{"formula": "Sc4O4TeS2", "sg": "Amm2, No. 38", "xc": "HSE06", "calculated minimum direct band gap [eV]": 1.21}
{"formula": "SnGeO4", "sg": "Cmmm, No. 65", "xc": "a thermal average over PBEsol's bands (fitted to HSE06's)", "electron conductivity mass m*_c from the HSE06 band structure [m0]": 0.240}
{"formula": "Ta2NbTe6", "sg": "C2/m, No. 12", "case": "no spin", "xc": "r²SCAN+rVV10", "crystallographic density D_x [g/cm³]": 8.38, "cohesive energy [eV/atom]": 4.75, "DOS at E_F [per eV per atom]": 0.274}
{"formula": "Cu2GaAlS4", "sg": "I-4, No. 82", "xc": "r²SCAN", "volume [Å³/atom]": 18.4}
{"formula": "SrAu9Zn3", "sg": "C2/m, No. 12", "xc": "r²SCAN", "crystallographic density D_x [g/cm³]": 14.46, "formation energy ΔE_cp relative to the most competing phases [meV/atom]": -4, "cohesive energy [eV/atom]": 3.16, "DOS at E_F [per eV per atom]": 0.29}
{"formula": "AlTi4N3 MAX phase", "observed": "shear modulus = 127 GPa (polycrystal, less than 1 vol% TiN), Young's modulus = 310 GPa", "xc": "r²SCAN", "elastic shear modulus [GPa]": 163.8, "Young's modulus of elasticity [GPa]": 391}
{"formula": "CaCdZn2Se4", "sg": "I-42m", "xc": "r²SCAN+rVV10", "bulk modulus B_0 [GPa]": 53}
{"formula": "Ca2FeSbO6", "sg": "P2_1/m, No. 11", "case": "(010) face", "xc": "r²SCAN", "E_surf [J m⁻²]": 1.28}
{"formula": "spinel MnFe2O4", "sg": "Fd-3m", "observed": "MnFe2O4 (Fd-3m): highest zone-centre phonon = 609 cm⁻¹ (nanostructure, 6 nm, Raman)", "xc": "r²SCAN+U", "remark": "without LO-TO splitting", "ω_max(Γ) [cm^-1]": 633}
{"formula": "Rb2TiTeO6", "sg": "R3, No. 146", "xc": "the Bethe-Salpeter equation (on r²SCAN's bands)", "Bethe-Salpeter binding energy E_b of the first singlet exciton [eV]": 1.174, "singlet–triplet exchange splitting of the lowest exciton [meV]": 108.0, "energy spacing from the lowest singlet exciton (S_1) to the first nondark one [meV]": 250, "energy of the first bright exciton relative to the lowest singlet exciton [meV]": 960}
{"formula": "Ni24Pt5", "sg": "I-43m, No. 217", "xc": "PBEsol", "average phonon-limited current spin polarization [%]": 96, "maximum current spin polarization in any direction (electron–phonon scattering only) [%]": 96, "unsigned mean current spin polarisation with phonon scattering alone [%]": 96, "phonon-limited resistivity along the most conductive direction at 300 K [μΩ·cm]": 12.71}
{"formula": "YMgAg", "sg": "P-62m", "xc": "r²SCAN", "300 K resistivity of 8-nm-wide square nanowires from r2SCAN, corrected for spin-orbit interaction where applicable [μΩ·cm]": 28.0, "Drude momentum relaxation time of electrons at 300 K in r2SCAN, with any spin-orbit coupling correction included [fs]": 9.7, "ρ_ph(77 K) from Ziman's resistivity formula [μΩ·cm]": 6.59, "unscreened free-carrier plasma energy (r2SCAN meta-GGA, any SOC correction included) [eV]": 3.85, "phonon-limited TCR at 300 K (r2SCAN, including any SOC correction) [% per K]": 0.350, "ρ_max/ρ_min over directions (r2SCAN, SOC-corrected where applicable)": 1.97}
{"formula": "Ag6CrCl12", "sg": "R-3", "xc": "r²SCAN", "ΔH_f [eV/atom]": -0.77}
{"formula": "Ba3Lu4O9", "sg": "R3, No. 146", "xc": "HSE06, of the electrons alone, at long wavelengths", "optical birefringence": 0.022, "refraction index": 1.939}
{"formula": "W2O4(PO4)", "sg": "P212121", "xc": "HSE06", "remark": "without scattering by electrons; metallic, and in good metals electrons carry most of the heat; the lattice part leaves out scattering by electrons, so may be too high", "HSE06 lattice thermal conductivity in the a direction at 300 K from the phonon BTE [W m-1 K-1]": 2.93, "b-axis lattice thermal conductivity at 300 K (HSE06, phonon BTE) [W m-1 K-1]": 4.76, "c-axis lattice thermal conductivity at 300 K from the Boltzmann transport equation with HSE06 [W m-1 K-1]": 3.32, "isotopically pure mean κ_L at 300 K (HSE06, BTE) [W m-1 K-1]": 3.70, "BTE-calculated κ_latt in the direction of easiest heat flow at 300 K (DFT-HSE06) [W m-1 K-1]": 4.76}
{"formula": "La10Bi8O27", "sg": "P1, No. 1", "xc": "r²SCAN", "hydrostatic piezoelectric strain constant [pC/N]": 5.1, "highest piezoelectric charge constant in shear [pC/N]": 5.0, "maximum thickness-shear electromechanical coupling coefficient k² [%]": 0.4}
{"formula": "Sc2SiTe", "sg": "R-3m", "xc": "Boltzmann equation in r²SCAN", "fractional contribution of intermode tunnelling to κ_ph at T = 300 K from the phonon Boltzmann equation in r2SCAN [%]": 0.78, "r2SCAN average phonon linewidth-to-frequency ratio at 300 K [%]": 0.8}
{"formula": "Sr3SbBO3", "sg": "P63/mmc", "case": "temperature: 300, mass of: Sb, mass: 35.6", "xc": "Boltzmann equation in r²SCAN+rVV10, with Sb's mass set to 35.6", "κ_l,avg (300 K, BTE, r2SCAN, mass of one element modified) [W m-1 K-1]": 3.60, "lattice thermal conductivity along the most conductive direction at 300 K (BTE, r2SCAN, atomic mass of one element changed) [W m-1 K-1]": 3.74, "smallest principal component of the lattice thermal conductivity tensor at 300 K from the Boltzmann transport equation with r²SCAN and a modified mass for one element [W m-1 K-1]": 3.33, "κ_lat anisotropy ratio (max/min) at 300 K from the r2SCAN phonon BTE with mass substitution on a single element": 1.13, "direction-averaged κ_L at 300 K without isotope scattering (r2SCAN phonon BTE, modified atomic mass for one element) [W m-1 K-1]": 3.65, "average phonon linewidth-to-frequency ratio at 300 K from the r2SCAN Boltzmann transport equation with the mass of one element modified [%]": 2.01}
{"formula": "CoIr3", "sg": "I4/mmm, No. 139", "xc": "PBEsol", "crystallographic density D_x [g/cm³]": 20.03, "formation energy ΔE_cp relative to the most competing phases [meV/atom]": 6, "DOS at E_F [per eV per atom]": 1.21}
{"formula": "ZnCrN2", "sg": "Pna21", "xc": "r²SCAN", "magnetic moment [μB/atom]": 0.50}
{"formula": "TiIn3", "sg": "I4/mmm", "xc": "anisotropic Eliashberg theory in r²SCAN", "r2SCAN superconducting critical temperature from the anisotropic Eliashberg equations with any spin–orbit coupling (SOC) correction applied [K]": 0.0}
{"formula": "cubic Laves phase MgCu2", "observed": "formation enthalpy = -33.55 kJ/mol (calorimetry)", "xc": "r²SCAN", "ΔH_f [eV/atom]": -0.13}
{"formula": "PdSe2O5", "sg": "C2/c, No. 15", "observed": "volume = 14.49 Å³/atom (193 K, diffraction)", "xc": "HSE06+D3", "volume [Å³/atom]": 14.3}
{"formula": "spinel ZnGa2O4", "sg": "Fd-3m", "xc": "HSE06", "n-type Fermi surface complexity factor N_v*K* from HSE06": 1, "HSE06 conduction-band effective mass in the light-mass direction [m0]": 0.28, "maximum eigenvalue of the electron effective mass tensor at the HSE06 level [m0]": 0.28, "assured N_v*K* for electrons (HSE06)": 1, "assured conduction-band density of states effective mass at the HSE06 level [m0]": 0.28, "smallest HSE06 direct gap between the first and second conduction bands near the band edge (up to 5 eV) [eV]": 3.56}